DFT results

Crystal  Space group  Case  measured  Functional  Remark  Result
potassium yttrium sulfide KYS₂  R-3m, rhombohedral  (0001) plane strained biaxially by +1.5%  -  PW91  -  E_strain 3.496 meV/atom; average in-plane stress (tensile positive) 1.460 GPa
niobium tungsten germanide NbWGe₄  P4/mmm, tetragonal  cell parameters taken from VWGe₄  -  DFT (PBEsol)  -  DOS within ~0.2 eV of EF 0.279 states/eV per atom; intraband plasma frequency ωp (isotropic average) 4.030 eV; ħω_p,ab 4.571 eV; c-axis Drude plasma frequency 2.634 eV; orientation-averaged ρλ product 18.73 10⁻¹⁶ Ω m²; product of resistivity and electron mean free path in the ab plane 14.63 10⁻¹⁶ Ω m²
IrRhAl2  P4/mmm  1 + 1 superlattice  -  RPBE  -  Debye temperature from elastic wave velocities 411.4 K
MgO  Fm-3m  -  band gap = 8.0 eV (probably optical gap)  HSE06 hybrid DFT  -  calculated band-gap energy 6.45 eV
tin nitride SnN₃  R-3m, rhombohedral  -  -  r2SCAN meta-GGA  -  Hill-averaged shear modulus GH 55.16 GPa; modulus of elasticity (Hill average) 142.4 GPa; C11 197.8 GPa; C12 105.8 GPa; C13 50.44 GPa; C33 215.0 GPa
rock-salt cadmium monoxide  -  -  volume = 12.95 Å³/atom (diffraction)  DFT (PBEsol)  -  average volume per atom 13.0 Å^3/atom
yttrium aluminum nitride YAlN₂  P3m1, trigonal  (0001) plane strained biaxially by +1.5%  -  DFT (PBEsol)  -  calculated minimum direct energy gap 2.087 eV
zinc-blende AlP  F-43m  -  band gap = 2.45 eV (300 K, indirect absorption edge)  HSE06@PBE  -  calculated band-gap energy 2.31 eV
tin silicide SnSi₃  P-4m2, tetragonal  -  -  PET-OMAD-S (machine-learned potential)  without LO-TO splitting  maximum zone-center phonon frequency (no LO-TO splitting) 452 cm-1
Al₄P₃As  R3m, rhombohedral  -  -  DFT (PBEsol)  -  C13 44.47 GPa; C33 159.8 GPa; C44 38.78 GPa; νH 0.274; empirically predicted hardness HV 6.663 GPa; longitudinal sound velocity vl (polycrystalline) 7.222 km/s
gallium indium nitride Ga₂InN₃  P3m1, trigonal  -  -  DFT-LDA  -  average volume per atom 12.5 Å^3/atom
TiRu2Cu  P4/mmm  -  -  DFT (PBEsol)  -  C13 225.6 GPa; C33 266.6 GPa; C44 155.8 GPa; intraband plasma frequency ωp (isotropic average) 5.139 eV; ħω_p,ab 5.112 eV; c-axis Drude plasma frequency 5.193 eV
scandium aluminum arsenide ScAlAs₂  P-4m2, tetragonal  -  -  r2SCAN meta-GGA  -  orientationally averaged effective hole mass (harmonic average) 0.914 m0
Mg₂Si (dimagnesium silicide)  Fm-3m, cubic  (001) plane strained biaxially by -1.6%  unstrained Mg2Si (Fm-3m): density = 1.98 g/cm³ (300 K)  DFT (PBEsol)  -  density 2.070 g/cm³; average distance from each atom to its closest neighbor 2.714 angstrom; min. Si–1NN distance 2.714 angstrom; distance from silicon to the furthest atom in its first coordination sphere 2.714 angstrom; out-of-plane strain normal to (001) 0.690 %
CdTe (cadmium(II) telluride)  -  -1.5% strain applied along the [001] axis  unstrained CdTe (F-43m): volume = 34.01 Å³/atom (diffraction)  DFT (PBE)  -  average volume per atom 36.2 Å^3/atom
MoZr3N4  P-6m2  -  -  DFT-LDA  -  calculated band-gap energy 0.00 eV
lithium palladium hydride Li₂PdH₂  I4/mmm, tetragonal  -  -  PET-MAD-S 1.6 (machine-learned potential)  -  heat of formation -0.45 eV per atom
TiSi2C3  I-4m2  +1% biaxial strain in the (001) plane  -  DFT (PBEsol)  -  bulk modulus B 191 GPa
V-Cr compound VCr₃  Fm-3m, cubic  -  -  DFT (PBEsol)  -  bulk modulus B 262 GPa
KAuF₄ (potassium tetrafluoroaurate(III))  I4/mcm, tetragonal  -  -  DFT (PBEsol)  without LO-TO splitting  maximum zone-center phonon frequency (no LO-TO splitting) 587 cm-1
HfSnO4  I41/amd  -  -  HSE06 hybrid DFT  -  calculated minimum direct energy gap 4.182 eV
PtRh  P-3m1  -  -  PET-MAD-S 1.6 (machine-learned potential)  -  lowest ω_opt(Γ) (< 0 if imaginary) 43.45 cm-1
AlAs (aluminium arsenide)  -  (001) plane strained biaxially by -2.25%  unstrained AlAs (sphalerite, F-43m): density = 3.732 g/cm³ (293 K, X-ray density)  DFT (PBEsol)  -  density 3.795 g/cm³; average distance from each atom to its closest neighbor 2.439 angstrom; min. Al–1NN distance 2.439 angstrom; distance from aluminum to the furthest atom in its first coordination sphere 2.439 angstrom; out-of-plane strain normal to (001) 2.198 %
Ru (elemental ruthenium)  -  -  shear modulus = 173 GPa (hcp, 298 K, annealed), Young's modulus = 430 GPa, C11 = 563 GPa (hexagonal, single crystal, 298 K), C12 = 187.8 GPa (hcp, single crystal, 298 K), C13 = 168 GPa, C33 = 640.5 GPa (hexagonal, single crystal, 293 K, ultrasonic)  PET-OMAD-S (machine-learned potential)  -  Hill-averaged shear modulus GH 191.7 GPa; modulus of elasticity (Hill average) 480.9 GPa; C11 583.2 GPa; C12 177.1 GPa; C13 194.7 GPa; C33 635.9 GPa
WC-type molybdenum monophosphide  -  -0.8% strain applied along the [0001] axis  unstrained MoP (P-6m2): volume = 14.35 Å³/atom (diffraction)  AM05  -  average volume per atom 14.0 Å^3/atom
Mo3Ni  Pm-3m  -  -  vdW-DF2  without LO-TO splitting  maximum zone-center phonon frequency (no LO-TO splitting) 238 cm-1
Y-Mg-Tl compound Y₃MgTl₂  P-3m1, trigonal  -  -  PET-OMAD-S (machine-learned potential)  -  average volume per atom 26.0 Å^3/atom
ceria (ceric oxide)  -  -  -  DFT (PBEsol)  -  orientationally averaged effective hole mass (harmonic average) 1.348 m0
MgGeN₂ (magnesium germanium nitride)  R3m, rhombohedral  -  -  DFT (PBEsol)  -  Hill-averaged shear modulus GH 69.97 GPa; modulus of elasticity (Hill average) 179.7 GPa; C11 260.9 GPa; C12 93.27 GPa; C13 59.33 GPa
AlB2-type zirconium boride  -  -  -  r2SCAN meta-GGA  -  ρ0λ along c 24.40 10⁻¹⁶ Ω m²
magnesium zinc oxide MgZnO₂  P3m1, trigonal  (0001) plane strained biaxially by +0.75%  MgZnO2 (alloy, P63mc): band gap = 4.5 eV (film)  HSE06@PBE  -  calculated minimum direct energy gap 3.587 eV
BeZnSeTe  R3m, rhombohedral  +3% axial strain along [0001] at fixed cross-section  -  MACE-MPA-0 (machine-learned potential)  -  E_strain 7.838 meV/atom; axial stress under uniaxial loading (tensile positive) 3.497 GPa